DFT results

Crystal, Symmetry, Case, measured, Theory, Average volume per atom [Å³/atom]
cubic Na, "Im-3m, #229", b.c.c. input cell, "volume 37.98 Å³/atom (78 K, diffraction)", PET-OMAD-S (machine-learned potential), 36.2